Computed values

| crystal | symmetry | case | theory | remark | workfunction [eV] | measured |
|---|---|---|---|---|---|---|
| Mo8W3Nb(010) surface | Cmmm | 14.1 Å film | BEEF-vdW | - | 4.28 | - |
| TaSe2 | R-3m | sheet, 2 layers | HSEsol | - | 4.81 | TaSe2 (P63/mmc): work function = 5.5 eV (film, 4 layers, in-situ ultraviolet photoemission) |
| InAgCa2 | - | thin film exposing the (100) face, about 10 Å thick ({110} on the underlying cubic axes), with Sr for the outermost Ca | r²SCAN | - | 2.87 | - |
| AlRu3Sc2(100) surface | Cmmm | 4.3 Å film | r2SCAN+SOC | - | 3.81 | - |
| Y4AsTe3(100) surface | I4/mmm | 15.0 Å film | r2SCAN+SOC | - | 2.90 | - |
| AgIrMoW(010) surface | Pmm2 | 15.7 Å film | PBEsol | - | 5.04 | - |
| Ga3RhCa3Ge2(10-10) surface | P-62m | 11.9 Å film | PBEsol | - | 3.01 | - |
| ZnRh5W4(110) surface | P4/mmm | 3.9 Å film | HSE06 | doubtful | 4.56 | - |
| InTi3(100) surface | I4/mmm | 8.0 Å film | r2SCAN+rVV10 | - | 4.08 | - |
| Y3Ni2Si2 | Immm | (010) surface, 8.1 Å film | r²SCAN | - | 3.25 | - |
| GaMgAs(001) surface | C2 | 15.0 Å film | HSE06 | doubtful: the cell's symmetry or starting geometry may have kept it from a lower structure | 3.33 | - |
| Co4NiIn5 | P4/mmm | (110) surface, 4.4 Å film | HSE06 | - | 4.22 | - |